Simulation summary

compound; space group; system; expt.; functional; remark; volume per atom [A^3/atom]
L12 TaRh3; Pm-3m; -2.4% uniaxial strain along [001]; unstrained TaRh3 (Pm-3m): volume = 14.38 Å³/atom (diffraction); HISS+SOC; -; 14.0
Zn₃Pt₂Ba; P6/mmm; -; -; DFT (PBEsol); -; 19.0
SrMgCu2Si2; P-3m1; -; -; r2SCAN+SOC; -; 18.2
SnPt₆Nb; P4/mmm; -; -; optB88-vdW; -; 16.5
SnHfSe₂Te₂; P-3m1; -3.6% uniaxial strain parallel to [0001]; -; rVV10; -; 28.5
PbTe; P63/mmc; -; PbTe (Fm-3m): volume = 33.36 Å³/atom (120 K, diffraction); DFT (r2SCAN); -; 35.4
Au₃RhTi₄; I4/mmm; -; -; DFT (r2SCAN); -; 16.0
Rh₃Sc; P6₃/mmc; -; Rh3Sc (Pm-3m): volume = 14.81 Å³/atom (diffraction); MACE-MPA-0 (machine-learned potential); -; 15.3
Ga₂Te₅ (digallium pentatelluride); Cmc2₁; -; -; r2SCAN+rVV10; -; 32.3
GeSi₅; Cmc2₁; -; -; DFT (r2SCAN); -; 22.0
HfRuFeAl; F-43m; -; -; DFT (r2SCAN); -; 14.5
CoNi; Fddd; -; -; PET-OMat-S (machine-learned potential); -; 10.8
PdIrO₂; R-3m; -; -; DFT (PBEsol); doubtful: two programs disagree under PBEsol; 12.4
ordered In₀.₅Ga₀.₂₅Al₀.₂₅Sb; I-4; -; -; PET-OMat-S+D3(BJ) (machine-learned potential); -; 31.8
hexagonal SnFe₃; -; +1% uniaxial strain parallel to [1-100]; unstrained SnFe3 (P63/mmc): volume = 13.98 Å³/atom (diffraction); OFR2; -; 13.5
Sr2MnTeO6; Fm-3m; -; -; PET-OMat-S (machine-learned potential); not the ground state; 13.5
SiGe; Imm2; -; -; CHGNet 0.3.0 (machine-learned potential); -; 22.1
CuBOSe; Cc; at 3 gigapascals; -; DFT (r2SCAN); -; 12.6
NiMg₂O₃; Immm; -1% uniaxial strain parallel to [100]; -; hybrid DFT (HSE06); -; 9.1
Ga3AlP2Sb2; P3m1; +2% uniaxial strain along [11-20]; -; DFT (r2SCAN); -; 24.8
ordered In₀.₂₅Al₀.₅Ga₀.₂₅Te₀.₂₅Se₀.₇₅; Cm; -; -; rev-vdW-DF2; -; 28.3
P₂O₂Te; I4/mmm; -; -; hybrid DFT (HSE06); -; 13.8
BSe (boron monoselenide); R3m; -; -; r2SCAN+rVV10; -; 16.3
Cd₂SnNa₂Te₄; C2/m; -; -; DFT (PBEsol); -; 30.8
Lu₂TeSeH₂; P-6m2; superlattice with a 2 + 2 repeat; -; DFT (r2SCAN); -; 16.9
Nb2TaV3; R-3m; -; -; SevenNet-0 (machine-learned potential); -; 16.2
WSr₂CO₆; P-1; -; -; vdW-DF3-opt1; -; 12.0
Zn₃CdBe₃Se₇; R3m; -; -; PET-OMAD-S (machine-learned potential); -; 20.7
Ag2CuPS4; I-4; -; -; r2SCAN+D3(BJ); -; 19.5
ordered Mg₀.₂₅Cd₀.₂₅Zn₀.₅S; I-42m; -; -; DFT (PBEsol); -; 21.3
Sb₂Se₂Te; R-3m; at 6 gigapascals; Sb2Se2Te (R3m) at ambient pressure: volume = 28.79 Å³/atom (diffraction); r2SCAN+D4; -; 25.8
pyrite-type GeN₂; Pa-3; (001) biaxial strain, ε = +0.5%; -; DFT (r2SCAN); -; 8.6